DFT results

At the DFT-HSE06 level, BaCu2Ge2O7 (Pnma) shows a calculated least direct gap of 4.12 eV.
At the DFT-r2SCAN level, Ag$_{2}$Nb$_{4}$O$_{11}$ (R3c) shows a calculated least direct gap of 2.73 eV. Experimentally, it has a smallest direct gap of 3.3 eV (powder, UV-visible diffuse reflectance).